{"formula": "layered perovskite Sr2TiO4", "case": "single point on the r2SCAN geometry", "xc": "DD-r2SCANH with spin-orbit coupling", "computed bandgap energy [eV]": 4.31, "observed": "band gap = 3.33 eV (Ruddlesden-Popper n=1 layered perovskite, tetragonal, powder, UV-Vis diffuse reflectance)"}
{"formula": "β-MnS", "xc": "DFT-HSE06", "computed bandgap energy [eV]": 3.50}
{"formula": "AgNbO3", "sg": "Pbcm", "case": "single point on the r2SCAN geometry", "xc": "G₀W₀@r2SCAN, plus r2SCAN's shift by spin-orbit coupling", "computed bandgap energy [eV]": 3.25, "observed": "band gap = 2.8 eV (polycrystal, UV-vis absorption)"}
{"formula": "Ba3Bi2TeO9", "sg": "P-3c1", "case": "single point on the r2SCAN geometry", "xc": "DD-r2SCANH with spin-orbit coupling", "computed bandgap energy [eV]": 2.86}
{"formula": "MgS", "sg": "F-43m", "xc": "optB88-vdW", "computed bandgap energy [eV]": 3.44}
{"formula": "alpha-Dy2S3", "case": "single point on the r2SCAN geometry", "xc": "G₀W₀@r2SCAN", "remark": "4f levels left out", "computed bandgap energy [eV]": 1.91, "observed": "band gap = 1.77 eV (orthorhombic)"}
{"formula": "B4C", "sg": "Cm", "case": "single point on the r2SCAN geometry", "xc": "DD-RSH-CAM", "computed bandgap energy [eV]": 4.04, "observed": "B4C (rhombohedral, R-3m): band gap = 2.1 eV (298 K, listed as direct)"}
{"formula": "BaV2O5(SeO3)", "sg": "Pnma", "case": "single point on the r2SCAN geometry", "xc": "r2SCAN0", "computed bandgap energy [eV]": 4.20, "observed": "band gap = 2.13 eV (powder, UV-vis diffuse reflectance)"}
{"formula": "SrMgF4", "sg": "P21", "case": "single point on the r2SCAN geometry", "xc": "DD-RSH-CAM with spin-orbit coupling", "computed bandgap energy [eV]": 13.36}
{"formula": "Cs3Cu2I5", "sg": "Pnma", "xc": "BLYP", "remark": "it relaxed far from the starting structure", "computed bandgap energy [eV]": 2.17, "observed": "band gap = 3.8 eV (single crystal)"}
{"formula": "chalcopyrite AgGaS2", "case": "single point on the r2SCAN geometry", "xc": "HISS", "computed bandgap energy [eV]": 2.79, "observed": "band gap = 2.7 eV (77 K, photoluminescence excitation)"}
{"formula": "NaAsS2", "sg": "P21/c", "case": "single point on the r2SCAN geometry", "xc": "DFT-HSE06", "computed bandgap energy [eV]": 2.02, "observed": "band gap = 2.23 eV"}
{"formula": "In6S7", "sg": "P21/m", "case": "on the r2SCAN structure", "xc": "DD-r2SCANH with spin-orbit coupling", "computed bandgap energy [eV]": 0.95, "observed": "band gap = 0.64 eV (single crystal, electrical conductivity and Hall coefficient against temperature)"}
{"formula": "orthorhombic CuGeO3", "xc": "DFT-HSE06", "computed bandgap energy [eV]": 4.18, "observed": "optical gap = 3.5 eV (roughly, at an unstated temperature, from the absorption edge)"}
{"formula": "NaCl-type RbI", "case": "based on the r²SCAN-rVV10 crystal structure", "xc": "HISS", "computed bandgap energy [eV]": 5.31, "observed": "band gap = 6.1 eV (rocksalt)"}
{"formula": "Th2S3", "sg": "Pnma", "xc": "vdW-DF-cx", "computed bandgap energy [eV]": 0.00}